{"formula": "BaAu₄Bi₂", "sg": "R-3m, No. 166", "case": "-2% biaxial strain in the (0001) plane", "xc": "GGA-PBE", "lattice constant a [Å]": 4.832, "lattice constant c [Å]": 28.86, "density [g/cm³]": 11.47, "mean distance to the nearest neighbour [Å]": 2.955, "shortest distance from Bi to its first shell of neighbours [Å]": 2.863, "longest distance from Bi to its first shell of neighbours [Å]": 3.024}
{"formula": "Ag₂In", "sg": "Pmm2, No. 25", "xc": "DFT-LDA", "calculated band gap [eV]": 0.0}
{"formula": "Ni₂MnIn", "sg": "Fm-3m, No. 225", "xc": "CHGNet 0.3.0 (machine-learned potential)", "remark": "without LO-TO splitting", "highest zone-center phonon [cm⁻¹]": 138}
{"formula": "BiSbS₃", "case": "free-standing 2D crystal", "xc": "PBE+D3(BJ)", "formation energy [eV per atom]": -0.4}
{"formula": "YLuF₆", "sg": "P2/m, No. 10", "xc": "GGA-PBEsol", "lattice constant a [Å]": 4.296, "lattice constant b [Å]": 3.892, "lattice constant c [Å]": 6.740, "density [g/cm³]": 5.569, "mean distance to the nearest neighbour [Å]": 2.214, "β of the conventional cell [°]": 90.03}
{"formula": "Ti₃Co₃SnSi₂", "sg": "P-62m, No. 189", "xc": "optB86b-vdW", "density of states within about 0.2 eV of the Fermi level [states/eV per atom]": 0.765}
{"formula": "Ti₂NbTaSi₈", "sg": "Pmm2, No. 25", "xc": "PET-OMat-S (machine-learned potential)", "formation energy [eV per atom]": -0.5}
{"formula": "LiPdAl₂", "sg": "Fm-3m, No. 225", "xc": "GGA-PBE", "remark": "without LO-TO splitting", "highest zone-center phonon [cm⁻¹]": 419}
{"formula": "ordered In₀.₈Ga₀.₂Bi", "sg": "R3m, No. 160", "xc": "GGA-PBE", "volume [Å³ per atom]": 39}
{"formula": "Sc₂InAlN₄", "sg": "I-4m2, No. 119", "case": "+0.8% biaxial strain in the (100) plane", "xc": "GW (G0W0 from PBEsol)", "calculated smallest direct gap [eV]": 2.823}
{"formula": "ordered WSe₀.₅Te₁.₅", "sg": "P-3m1, No. 164", "case": "P-3m1 order with 20% unlike pairs", "xc": "PET-OMat-S+D3(BJ) (machine-learned potential)", "shear modulus (Hill average) [GPa]": 33.83, "Young's modulus (Hill average) [GPa]": 83.19, "highest zone-centre vibration of the computed cell [cm⁻¹]": 272.8, "energy relative to the P3m1 order with 20% unlike pairs [meV/atom]": 0.067, "Poisson's ratio (Hill average)": 0.229}
{"formula": "Ti₄CrFe₂Ni", "sg": "R3m, No. 160", "xc": "GGA-PBE", "density of states within about 0.2 eV of the Fermi level [states/eV per atom]": 0.721}
{"formula": "Fe3NiB2", "sg": "Fmm2", "xc": "r²SCAN", "magnetic moment [μB per atom]": 1.2}
{"formula": "rock-salt HgTe", "sg": "Fm-3m", "xc": "r²SCAN", "density of states within about 0.2 eV of the Fermi level [states/eV per atom]": 0.578, "mean Fermi velocity [10⁵ m/s]": 7.740}
{"formula": "nickel disilicide (NiSi₂)", "sg": "Fm-3m, No. 225", "case": "+3% uniaxial strain along [001], other dimensions held", "xc": "r²SCAN", "mean distance to the nearest neighbour [Å]": 2.354, "shortest distance from Si to its first shell of neighbours [Å]": 2.354, "longest distance from Si to its first shell of neighbours [Å]": 2.354}
{"formula": "antiperovskite Sc₃InC", "xc": "GGA-PBE", "longitudinal speed of sound in a polycrystal [km/s]": 6.717, "transverse speed of sound in a polycrystal [km/s]": 4.224, "elastic Debye temperature [K]": 519.5}
{"formula": "Co₃Ge₂", "sg": "P-6m2, No. 187", "xc": "DFT-LDA", "magnetic moment [μB per atom]": 0.3}
{"formula": "21R-carborundum", "case": "+1.5% uniaxial strain along [1-100], other dimensions held", "measured": "unstrained SiC (cubic, F-43m): smallest direct gap = 6.0 eV (300 K)", "xc": "GFN1-xTB (tight binding)", "calculated smallest direct gap [eV]": 2.941}
{"formula": "InSc₂AlO₆", "sg": "R3, No. 146", "xc": "GGA-PBEsol", "electron effective mass [electron masses]": 0.46}
{"formula": "CuPt-ordered Ga₀.₅Al₀.₅As", "case": "-1.5% uniaxial strain along [0001]", "xc": "MACE-MPA-0 (machine-learned potential)", "remark": "without LO-TO splitting", "highest zone-center phonon [cm⁻¹]": 333}
{"formula": "Nb2CN", "sg": "Pmmm", "case": "+0.75% uniaxial strain along [010]", "xc": "MACE-MPA-0 (machine-learned potential)", "energy relative to the unstrained cell [meV/atom]": 0.452, "uniaxial stress, positive in tension [GPa]": 1.691}
{"formula": "CsYHgSe3", "sg": "Cmcm", "case": "+2% biaxial strain in the (001) plane", "measured": "CsYHgSe3 (Cmcm): a = 4.223, b = 15.839, c = 10.997 Å (153 K, diffraction, on the paper's own axes); unstrained CsYHgSe3 (orthorhombic, Cmcm): density = 5.954 g/cm³ (calculated from X-ray cell)", "xc": "r²SCAN", "lattice constant a [Å]": 4.358, "lattice constant b [Å]": 16.47, "lattice constant c [Å]": 11.06, "density [g/cm³]": 5.514, "mean distance to the nearest neighbour [Å]": 2.875, "shortest distance from Hg to its first shell of neighbours [Å]": 2.598}
{"formula": "WMoAl10", "sg": "P312", "xc": "EAM (force field)", "remark": "without LO-TO splitting", "highest zone-center phonon [cm⁻¹]": 280}
{"formula": "simple cubic arsenic", "xc": "r²SCAN", "remark": "doubtful", "density of states within about 0.2 eV of the Fermi level [states/eV per atom]": 0.400}
{"formula": "Li₂AgSn", "sg": "Fm-3m, No. 225", "xc": "rVV10", "density of states within about 0.2 eV of the Fermi level [states/eV per atom]": 0.308, "mean Fermi velocity [10⁵ m/s]": 10.30, "shear modulus (Hill average) [GPa]": 17.20, "Young's modulus (Hill average) [GPa]": 45.26, "elastic constant C11 [GPa]": 47.55, "elastic constant C12 [GPa]": 37.64}
{"formula": "ordered Hf₀.₅Zr₀.₅O₂", "sg": "I4₁/a, No. 88", "xc": "PBE0@PBE", "calculated smallest direct gap [eV]": 6.982}
{"formula": "LaIrGe₃", "sg": "I4mm, No. 107", "xc": "PET-MAD-S 1.6 (machine-learned potential)", "formation energy [eV per atom]": -0.8}
{"formula": "NiZnSn8", "sg": "C222", "case": "+1.5% biaxial strain in the (100) plane, other dimensions held", "xc": "PET-MAD-S 1.6 (machine-learned potential)", "energy relative to the unstrained cell [meV/atom]": 3.475, "mean in-plane stress, positive in tension [GPa]": 1.436}
{"formula": "tantalum(V) oxide (Ta₂O₅)", "sg": "Pmm2, No. 25", "case": "-1.5% uniaxial strain along [100]", "measured": "unstrained Ta2O5 (Amm2): band gap = 4.0 eV (powder, diffuse reflectance)", "xc": "GGA-PBE", "calculated smallest direct gap [eV]": 2.732}
{"formula": "disodium disulfide (NaS)", "sg": "P6₃/mmc, No. 194", "case": "at 6 GPa", "xc": "SCAN", "calculated smallest direct gap [eV]": 1.748}
{"formula": "Ru2FeSn", "sg": "Fm-3m", "measured": "a = 6.202 Å (diffraction)", "xc": "GGA-PBE", "remark": "doubtful", "lattice constant a [Å]": 6.226, "mean distance to the nearest neighbour [Å]": 2.696}
{"formula": "trigonal tellurium", "measured": "volume = 34.00 Å³/atom (diffraction)", "xc": "GGA-PBEsol", "volume [Å³ per atom]": 33}